According to DFT (PBEsol), Ti2TaSi3 [No. 10] (remark: without LO-TO splitting) has a top zone-centre optical mode of 362 cm-1.
At the r²SCAN+D3(BJ)-ATM level, ordered ZnTe0.75Se0.25 [No. 38] (remark: without LO-TO splitting) shows a top zone-centre optical mode of 207 cm-1.
At the EAM (force field) level, Zr2TiAu [P4/mmm] (remark: without LO-TO splitting) shows a top zone-centre optical mode of 231 cm-1.
According to DFT (PBEsol), WPd2Ag [No. 123] (remark: without LO-TO splitting) has a top zone-centre optical mode of 215 cm-1.
At the r2SCAN meta-GGA level, YTaAs [No. 139] (remark: without LO-TO splitting) shows a top zone-centre optical mode of 221 cm-1.
At the r2SCAN meta-GGA level, ordered GeS0.2Se0.6Te0.2 [No. 160] (+1% equibiaxial strain in (0001), other strain components zero) (remark: without LO-TO splitting) shows a top zone-centre optical mode of 248 cm-1.
At the PET-OMAD-S+D3(BJ) (machine-learned potential) level, AlInSbBi [No. 25] ((010) biaxial strain, ε = -1.6%) (remark: without LO-TO splitting) shows a top zone-centre optical mode of 313 cm-1.
According to DFT-LDA, galena (PbS) [Fm-3m] (+3% uniaxial strain along [110]) (remark: without LO-TO splitting) has a top zone-centre optical mode of 95 cm-1. Experiment gives unstrained PbS (Fm-3m) a highest zone-centre phonon of 65.04 cm⁻¹ (300 K, zone-centre TO phonon).
According to r2SCAN meta-GGA, PbTi2O5 [No. 59] (at 6 gigapascals) (remark: without LO-TO splitting) has a top zone-centre optical mode of 781 cm-1.
At the PET-OMAD-S (machine-learned potential) level, AlLaAgIn [No. 216] (remark: without LO-TO splitting) shows a top zone-centre optical mode of 149 cm-1.
According to DFT (PBEsol), K2TlAsCl6 [R3] (remark: without LO-TO splitting) has a top zone-centre optical mode of 255 cm-1.
According to MACE-MPA-0 (machine-learned potential), PtNi2Si4 [No. 166] (at 3 gigapascals) (remark: without LO-TO splitting) has a top zone-centre optical mode of 366 cm-1.
At the SevenNet-0 (machine-learned potential) level, ZnCo2In [No. 123] (remark: doubtful: it relaxed to a cell whose proportions differ from the given one's by over 8%; without LO-TO splitting) shows a top zone-centre optical mode of 225 cm-1.
According to DFT (PBEsol), Ta2Li [P21/m] (at 15 GPa) (remark: without LO-TO splitting) has a top zone-centre optical mode of 526 cm-1.
At the r2SCAN meta-GGA level, TeSeO6 [No. 148] (remark: without LO-TO splitting) shows a top zone-centre optical mode of 794 cm-1.
According to PBEsol+D3(BJ), LiBC [No. 187] (remark: without LO-TO splitting) has a top zone-centre optical mode of 1211 cm-1. In the lab, LiBC (hexagonal, ordered B-C layers, P63/mmc) shows a highest zone-centre phonon of 1180 cm⁻¹ (infrared reflectivity).